Simulation summary

## Sb4SSeTe4, sheet, +2% uniaxial strain along a shortest lattice vector
revTPSS results
remark: doubtful
conduction band minimum below the vacuum level: 4.3 eV

## Mg2HfPb in P4/mmm, +2.25% shear strain between [100] and [001]
GGA-PBEsol results
density of states within about 0.2 eV of the Fermi energy: 0.456 states/eV per atom
Fermi-surface average of vF: 5.946 10⁵ m/s
elastic strain energy: 1.723 meV/atom
τ: 1.119 GPa

## cubic Br6 K2 V1 in Fm-3m, #225, treated as non-magnetic
mBEEF results
density of states within about 0.4 eV of the Fermi energy: 0.843 states/eV per atom

## triclinic H3 S2 in P1, #1
rev-vdW-DF2 results
remark: doubtful
a-axis length: 3.954 angstrom

## cubic La3 Ru1 Sn1 in Pm-3m, #221
LDA+SOC results
density of states within about 0.2 eV of the Fermi energy: 0.612 states/eV per atom

## tetragonal Cl1 Ni1 O3 Sr2 in P4/nmm, #129
r²SCAN results
transverse elastic wave velocity in the polycrystal: 2.985 km s⁻¹
Debye temperature from elastic constants: 396.1 K

## tetragonal Al1 Bi2 La1 O6 in P4/mmm, #123
PBEsol+SOC results
calculated band gap: 0.0 eV

## In2GaSe2S in P3m1, at 1 GPa
rev-vdW-DF2 results
calculated band gap: 0.3 eV

## stannite Cu2CdSnSe4
r²SCAN results
atomic volume: 25 A^3/atom
experiment: volume 24.26 Å³/atom (diffraction)

## orthorhombic Pd3 V1 in Fmmm, #69, +2% equibiaxial strain in (001)
TPSS results
calculated band gap: 0.0 eV

## MoW2Al6 in C222
OFR2 results
atomic volume: 15 A^3/atom

## rhombohedral Cu1 Ru1 Zn2 in R-3m, #166
RPA@r²SCAN results
formation enthalpy: 0.0 eV atom⁻¹

## Ag2HgBr2I2 in P1
GGA-PBEsol results
remark: doubtful
εs: 9

## trigonal Co1 Nb2 in P-3m1, #164, under biaxial strain of -3% in the (0001) plane, other dimensions fixed
r²SCAN results
density of states within about 0.2 eV of the Fermi energy: 0.726 states/eV per atom
degree of spin polarisation around EF: 33.73 %
highest spin moment of any atom: 1.358 Bohr magnetons

## tetragonal Cs1 H1 I2 in I4/mcm, #140, uniaxial strain ε = -1.5% along [100]
SevenNet-0 (machine-learned potential) results
elastic strain energy: 0.581 meV/atom
σ (uniaxial, tension positive): -0.259 GPa

## Ag4Si3 in I4mm
r²SCAN results
mass density: 7.470 g/cm^3
mean NN distance: 2.775 angstrom
a-axis length: 2.823 angstrom
cell parameter along the c axis: 28.78 angstrom
Si-site bond length averaged over the 12 nearest neighbours: 2.810 angstrom

## orthorhombic perovskite ScVO3, uniaxial strain ε = +0.5% along [010]
r²SCAN+D3(BJ)-ATM results
highest spin moment of any atom: 1.594 Bohr magnetons

## BaCaZr2O6 in P4/mmm
MS2 results
remark: doubtful: it includes the strain energy of another functional's geometry
formation enthalpy: -3.4 eV atom⁻¹

## Zr3Se2Te4 in P-3m1
optB88-vdW results
formation enthalpy: -1.1 eV atom⁻¹

## monoclinic Hg3 Pb2 S2 Te3 in Cm, #8
B3PW91 results
calculated minimum direct band gap: 1.693 eV

## orthorhombic Co2 Si3 Ti1 Zr2 in Cmc21, #36
AM05 results
density of states within about 0.4 eV of the Fermi energy: 0.794 states/eV per atom

## coesite (SiO2), under biaxial strain of +2% in the (100) plane, other dimensions fixed
r²SCAN results
mean NN distance: 1.622 angstrom
d_min(Si–first shell): 1.618 angstrom
first-shell Si bond distance (max.): 1.631 angstrom

## L12 FePt3
WC results
remark: not the ground state
calculated band gap: 0.0 eV

## Mg2Sc2O5 in P63/mmc
SCAN results
atomic volume: 12 A^3/atom

## C3H6MoN2O6 in P21/m, at 3 GPa
r²SCAN+rVV10 results
first-shell H bond distance (max.): 1.075 angstrom
volume strain εV: -9.953 %

## hexagonal Mg3 Pb3 Pd2 Ru1 in P-62m, #189
PET-OMAD-S (machine-learned potential) results
formation enthalpy: -0.2 eV atom⁻¹

## BiPSe3 in P21/m
PET-MAD-S 1.6 (machine-learned potential) results
remark: doubtful: it relaxed to a cell whose proportions differ from the given one's by over 8%
formation enthalpy: -0.1 eV atom⁻¹

## PdTe in Fm-3m
PET-OMAD-S (machine-learned potential) results
polycrystalline shear modulus in the Voigt-Reuss-Hill approximation: 28.01 GPa
modulus of elasticity (Hill average): 77.43 GPa
total-energy difference E − E_P63/mmc: 97.02 meV/atom
Poisson's ratio (Voigt–Reuss–Hill average): 0.382

## C14 TiCr2 in P63/mmc, -3% biaxial strain in the (0001) plane, other dimensions held
HSE results
calculated band gap: 0.0 eV

## trigonal Ga3 S1 Se2 in P3m1, #156, +0.75% equibiaxial strain in (0001)
TASK results
remark: doubtful: the cell may not be fully relaxed
calculated minimum direct band gap: 1.956 eV

## Cu4CdSnS6 in P2/m
GGA-PBEsol results
wavenumber of the lowest-lying optical phonon at the Brillouin zone centre (negative if imaginary): 43.94 cm⁻¹

## rhombohedral S3 Sb2 in R-3c, #167, under an applied pressure of 1 GPa
LDA results
hole effective mass (harmonic mean over directions): 0.752 mₑ